First-principles data

Task: estimate the r²SCAN result for Al2Rh3Ni2Nb (P3m1) (lattice fixed to that of NbNi2Cu3Al2).
Answer: DOS near EF (about ±0.2 eV) 0.628 states/eV per atom

Q: What does PET-OMAD-S (machine-learned potential) give for Ge3Si4C3 (Cm) ((100) plane strained biaxially by +1.5%)?
A: The V/N is 14 Å^3/atom.

Q: What does r²SCAN give for MnSn2 (P4/mmm) (remark: not the ground state)?
A: The net magnetic moment μ is 1.3 μB/atom.

Task: estimate the GGA-PBEsol result for AlPt3Mn2 (P4mm).
Answer: net magnetic moment μ 1.2 μB/atom

Task: estimate the optPBE-vdW result for BiCrTe2 (R-3m).
Answer: DOS near EF (about ±0.4 eV) 0.397 states/eV per atom and largest on-site spin moment 2.920 μ_B

Task: estimate the SOGGA11 result for Cs3H2F (Cmcm).
Answer: effective mass of electrons 0.82 mₑ

Task: estimate the PBEsol+U result for Fe2MgSr3O9 (P-3m1) ((0001) plane strained biaxially by -3%).
Answer: largest on-site spin moment 2.996 μ_B

Task: estimate the r2SCAN+D3(BJ) result for CO2 (R-3m).
Answer: median optical transition energy 9.986 eV

Q: What does M06-SX give for InCuSi2O6 (R3) (+1% (0001) biaxial strain, out-of-plane dimension fixed)?
A: The calculated Eg is 2.8 eV.

Q: What does HISS give for Al2AgS4 (P-42m) ((001) plane strained biaxially by +0.5%)?
A: The calculated Eg is 0.0 eV.

Q: What does r2SCAN+SOC give for Mn2FeGa (P4/mmm)?
A: The DOS near EF (about ±0.2 eV) is 0.684 states/eV per atom, the largest on-site spin moment is 2.812 μ_B and the maximum absolute m_orb over all atomic sites is 0.028 μ_B.

Task: estimate the PET-MAD-S 1.6 (machine-learned potential) result for MoNb3C4 (I4/mmm).
Answer: formation energy per atom -0.5 eV atom⁻¹

Q: What does HISS give for NiZr2GeSi (C2/m) (+2.4% (001) biaxial strain, out-of-plane dimension fixed)?
A: The calculated Eg is 0.0 eV.

Q: What does GGA-PBEsol give for SnZnAg2STe3 (Cm) (+2% (001) biaxial strain, out-of-plane dimension fixed)?
A: The mean nearest-neighbour (NN) spacing is 2.554 Å, the smallest first-neighbour distance of zinc is 2.388 Å and the largest Zn–ligand distance in the first coordination shell is 2.731 Å.

Task: estimate the HSE result for ZnK2Se2 (Ibam) (lattice fixed to that of K2MnSe2).
Answer: calculated Eg 3.0 eV
In the lab, unstrained ZnK2Se2 (Ibam) shows a band gap of 3.4 eV (powder, diffuse reflectance).

Q: What does SevenNet-0 (machine-learned potential) give for SrHOBr (P63mc)?
A: The V/N is 21 Å^3/atom.

Task: estimate the HSE result for Ni2AuAgSn4 (P2/m).
Answer: V/N 20 Å^3/atom

Q: What does SCAN give for ZrHfSe4 (P2/m) (remark: doubtful: it includes the strain energy of another functional's geometry)?
A: The formation energy per atom is -1.5 eV atom⁻¹.

Task: estimate the SevenNet-l3i5 (machine-learned potential) result for PdY8 (P-62m) (remark: without LO-TO splitting).
Answer: highest phonon wavenumber at q = 0 (without LO–TO splitting) 126 cm⁻¹

Q: What does LDA give for Mn2Mo2Cr3Ru (Pmmm)?
A: The net magnetic moment μ is 0.3 μB/atom.

Q: What does MACE-MPA-0 (machine-learned potential) give for BeSn2Pb3Te6 (C2/m)?
A: The formation energy per atom is -0.3 eV atom⁻¹.

Task: estimate the GGA-PBEsol result for In2ZnCu2Se5 (Cm) (lattice fixed to that of Cu2CdIn2Se5).
Answer: modulus of rigidity (Hill average) 23.82 GPa, Young's modulus (Voigt–Reuss–Hill average) 61.70 GPa, νH 0.295, vL (polycrystal) 3.875 km s⁻¹, transverse acoustic velocity vT in polycrystalline form 2.089 km s⁻¹ and Debye temperature from elastic wave velocities 237.9 K

Q: What does HSE06+D3(BJ) give for XeBr4 (I4/m) (at 4 GPa)?
A: The calculated Eg is 1.3 eV.

Q: What does LMBJ give for Mn2PbF6 (P-31m)?
A: The largest on-site spin moment is 4.680 μ_B.

Q: What does PBEsol+DMFT give for Al5Mo (R-3c)?
A: The largest lasting magnetic moment of any d shell in the paramagnetic regime is 0.027 μ_B, the max. instantaneous d moment is 1.726 μ_B and the ratio of the quasiparticle effective mass to the band mass is 1.051.

Task: estimate the GGA-PBEsol result for In2Fe3Si4 (Cmcm).
Answer: Debye temperature from elastic wave velocities 465.8 K

Task: estimate the rVV10 result for C6H2Cl2O4 (P21/c) (remark: without LO-TO splitting).
Answer: highest phonon wavenumber at q = 0 (without LO–TO splitting) 3102 cm⁻¹

Task: estimate the r²SCAN result for LaLuO3 (Pnma) (-2.4% biaxial strain in the (100) plane).
Answer: cell parameter a 6.141 Å, b lattice parameter 8.186 Å, c-axis length 5.686 Å, theoretical density 8.410 g/cm³, mean nearest-neighbour (NN) spacing 2.220 Å and smallest first-neighbour distance of oxygen 2.188 Å

Task: estimate the PET-OMat-S (machine-learned potential) result for HfNbCGe (P-3m1) (+1.2% biaxial strain in the (11-20) plane).
Answer: V/N 15 Å^3/atom

Q: What does HSE give for pyrochlore Sn2Bi2O7 (Fd-3m) (ε_[110] = -2%, uniaxial)?
A: The calculated min. direct gap is 4.193 eV and the median optical transition energy is 7.492 eV.

Q: What does r2SCAN+rVV10 give for C10H4Cl5NO2S (P-1) (ε_[001] = -1%, uniaxial)?
A: The effective mass of electrons is 4.82 mₑ.

Task: estimate the Stillinger-Weber (force field) result for ZnCd5S2Te4 (Cm).
Answer: lowest ω_opt(Γ) (< 0 if imaginary) 51.10 cm⁻¹